Calculated properties

PBE0@PBE run on (10-10) wurtzite CSi surface, 13.3 Å film, hydrogen-capped finished: calculated band gap = 4.2 eV [observed: bulk CSi (2H, P63mc): band gap = 3.2 eV]
GGA-PBEsol run on C (Fd-3m), (111) surface, 12.3 Å film, hydrogen-capped finished: calculated band gap = 2.7 eV [observed: bulk C (diamond, Fd-3m): band gap = 5.5 eV]
PBE+D3(BJ) run on orthorhombic ordered MoS1.5Se0.5 (Pmn2_1), two-dimensional crystal, 1 layer finished: calculated band gap = 1.7 eV [observed: MoS1.5Se0.5 (alloy, P63/mmc): optical gap = 1.79 eV (1 layer, photoluminescence)]
r2SCANh run on RbYCdN2 (P222) finished: calculated band gap = 1.1 eV
GGA-PBEsol run on tetragonal O6RuSr2Zr (I4/m) finished: calculated band gap = 0.0 eV
PBE0@PBE run on epsilon-InSe (P-6m2), two-dimensional crystal, 2 layers finished: calculated band gap = 2.2 eV [observed: InSe (P-6m2): optical gap = 2.84 eV (film, 1 layer, 300 K, photoluminescence)]
PBEsol+D3(BJ) run on triclinic BHInO9P2Rb (P-1) finished: calculated band gap = 4.1 eV
r²SCAN run on triclinic AgCuILiS3Te (P1) finished: calculated band gap = 1.3 eV
GGA-PBEsol run on (10-10) rhombohedral CHf2O surface (R-3m), 3.7 Å film finished: calculated band gap = 0.0 eV
HSEsol run on GeTiN2O (P21) finished: calculated band gap = 3.9 eV
revPBE run on TaAsCl (R3m), sheet, 3 layers finished: calculated band gap = 0.0 eV
GGA-PBE run on (110) tetragonal CHfN2Ti2 surface (I4/mmm), 8.9 Å film finished: calculated band gap = 0.0 eV
LDA run on triclinic P4Ru finished: calculated band gap = 1.1 eV [observed: band gap = 0.64 eV (h, triclinic, powder, 400 to 550 K, thermal gap, twice the resistivity activation energy, resistivity vs temperature)]
HSE06 run on Cu2SnS3 (Cc), (010) surface, 17.2 Å film finished: calculated band gap = 0.9 eV
LDA run on rhombohedral ReSSe (R3m), two-dimensional crystal, 3 layers finished: calculated band gap = 0.0 eV [observed: bulk ReSSe (alloy, P-1): optical gap = 1.39 eV (exciton peak in optical absorption)]
GGA-PBE run on β-Ge3N4 (P63/m) finished: calculated band gap = 2.0 eV
GGA-PBEsol run on (100) orthorhombic As2Ba2Cd surface (Cmc2_1), 4.6 Å film finished: calculated band gap = 1.0 eV
PBE0 run on MgCdZn2Se3S (Cm) finished: calculated band gap = 3.1 eV
GGA-PBEsol run on (110) orthorhombic BiI4Li surface (Imma), 9.4 Å film finished: calculated band gap = 1.6 eV
PBEsol+D3(BJ)-ATM run on AlAs finished: calculated band gap = 1.3 eV [observed: band gap = 2.17 eV (300 K, indirect)]
HSEsol run on O3-CoNaO2 finished: calculated band gap = 3.9 eV
HSE06 run on trigonal CeO3Sr (P3m1) finished: calculated band gap = 3.5 eV
HSE06 run on cubic GeNi4O8Si (F-43m) (remark: doubtful) finished: calculated band gap = 4.2 eV
HSE06@PBE run on (11-20) trigonal AlGa2P3 surface (P3m1), 3.9 Å film finished: calculated band gap = 2.7 eV
HSE06 run on tetragonal O6Sr2TiZr (P4mm) finished: calculated band gap = 4.1 eV
GGA-PBE run on (11-20) rhombohedral Cd2SeTe3Zn2 surface (R3m), 4.4 Å film finished: calculated band gap = 2.0 eV
PBE+D3(BJ) run on orthorhombic As2GaIn2Sb (Imm2) finished: calculated band gap = 0.0 eV
GGA-PBE run on InGa4Sb5 (R3m), (11-20) surface, 4.4 Å film finished: calculated band gap = 1.0 eV
PBE+D3(BJ) run on monoclinic BiS3Sb (Cm), two-dimensional crystal, 1 layer finished: calculated band gap = 1.2 eV
HSE06@PBE run on Al7Ga2P3As6 (Cm) finished: calculated band gap = 2.1 eV
HSE06 run on (100) monoclinic ordered Hf0.5Ti0.5O2 surface (P2_1), 4.9 Å film finished: calculated band gap = 4.2 eV [observed: Hf0.5Ti0.5O2 (orthorhombic, Pbcn): optical gap = 3.42 eV (nanostructure, nanocrystalline sputtered film, allowed indirect transition, optical transmission)]
GGA-PBE run on hexagonal Pt2Sn3 (P6_3/mmc) finished: calculated band gap = 0.0 eV